Simulation summary

rubidium scandium oxide RbScO2 (space group No. 194)
functional: r²SCAN
theoretical density: 4.61 g/cm^3
E_coh per atom: 5.55 eV per atom

Ba3CaSb2 (space group Immm)
functional: r2SCAN+rVV10
net spin moment: 0.00 Bohr magnetons per atom

Sc-V-Ni compound ScVNi6 (space group No. 194)
functional: r²SCAN
theoretical density: 8.09 g/cm^3
energy relative to the most stable decomposition products: 13 meV atom⁻¹
E_coh per atom: 4.88 eV per atom
N(E_F): 0.37 per eV per atom

auric oxide (Au2O3) (space group No. 43)
functional: HSE
theoretical minimum direct energy gap: 2.85 eV
theoretical band gap including spin-orbit coupling: 2.52 eV

half-Heusler ScPdSb (space group F-43m)
functional: HSE
theoretical minimum direct energy gap: 1.42 eV

GaTe4(NH2) (space group P1)
functional: HSE06+D3
theoretical bandgap energy: 0.89 eV

InSeI (space group Pnma)
functional: a calculation of effective masses (r2SCAN on HSE06+D3's structure, without spin-orbit coupling)
mean hole effective mass m_h*: 0.85 mₑ
m*_DOS,e: 0.23 mₑ
minimum directional electron effective mass: 0.22 mₑ
largest principal value of the conduction-band effective mass tensor: 0.26 mₑ
energy of the next band above the CBM at the same k-point, relative to the CBM: 0.77 eV
hole DOS mass: 1.68 mₑ

β-gallium oxyhydroxide (space group No. 31)
functional: HSE
theoretical bandgap energy: 5.21 eV
experiment: GaO(OH) (α, orthorhombic, Pnma): optical gap 5.27 eV (direct allowed, sol-gel film on quartz annealed at 300 C, UV-VIS absorption)

lithium indium tungsten oxide Li3In3W2O12 (space group No. 146)
functional: r²SCAN
net spin moment: 0.00 Bohr magnetons per atom

Mo1 N1 P1 (space group No. 186)
functional: r²SCAN
theoretical density: 6.34 g/cm^3
energy relative to the most stable decomposition products: 9 meV atom⁻¹

rock salt praseodymium bismuthide
functional: PBEsol, quasi-harmonic to first order
direction-averaged linear CTE at 300 K from PBEsol: 10.9 ×10⁻⁶ K⁻¹
mean linear CTE (300–1000 K, PBEsol): 11.1 ×10⁻⁶ K⁻¹
mode-averaged Grüneisen parameter at 300 K calculated with the PBEsol functional: 1.49
(∂P/∂T)_V at 300 K from PBEsol: 1.80 MPa/K

calcium yttrium germanide CaY2Ge (space group No. 166), no spin
functional: r²SCAN
theoretical density: 3.43 g/cm^3
E_coh per atom: 3.91 eV per atom
N(E_F): 1.012 per eV per atom

sodium calcium arsenide NaCaAs (space group No. 189)
functional: G0W0@r2SCAN
lowest direct QP gap from one-shot GW starting from r2SCAN: 2.07 eV
minimum direct gap minus fundamental gap from G0W0 on top of r2SCAN: 0.00 eV

lithium nickel iron oxide Li4Ni4FeO9 (space group No. 12)
functional: r2SCAN+U
maximum on-site magnetic moment: 3.94 μB
magnetization: 0.76 T
absolute value of the spin polarization at E_F: 100 %
energy gain of the FM state over the most stable alternative spin configuration: 7 meV per magnetic atom

thulium iridium boride TmIr3B2 (space group No. 191)
functional: GGA-PBEsol
average linear CTE at 300 K from full quasi-harmonic PBEsol calculations: 9.1 ×10⁻⁶ K⁻¹
proportion of the positive thermal expansion contribution cancelled by negative-Grüneisen phonons at 300 K in PBEsol: 0.0 %

magnesium titanium nitride MgTi3N4 (space group No. 65)
functional: r²SCAN
bulk resistivity at room temperature: 29.4 μΩ·cm

lead(II) sulfide (PbS) (space group No. 87)
functional: r²SCAN
ΔE_f: -0.63 eV per atom
experiment: PbS (Fm-3m): formation enthalpy -100.4 kJ/mol (298 K)

Y-Pd-Pt compound Y2PdPt (space group No. 225)
functional: GGA-PBEsol
net spin moment: 0.00 Bohr magnetons per atom

Ba-Sr compound Ba2Sr (space group No. 63)
functional: PBEsol with the coupling to phonons
Sommerfeld coefficient: 9.26 mJ/(mol K²)

tetragonal scheelite BVO
functional: r2SCAN+D4
net spin moment: 0.00 Bohr magnetons per atom

thallium(I) perrhenate (TlReO4) (space group No. 141)
functional: HSE
theoretical bandgap energy: 4.31 eV

manganese(III) oxyhydroxide (MnO(OH)) (space group No. 8)
functional: r²SCAN
mean atomic volume: 9.2 A^3/atom
experiment: MnO(OH) (Pnma): volume 8.72 Å³/atom (diffraction)

Na2SO4·H2O (space group No. 1)
functional: GGA-PBEsol
ΔE_f: -1.63 eV per atom

Cl1 P1 Zn2 (space group No. 156)
functional: r2SCAN+rVV10
ΔE_f: -0.57 eV per atom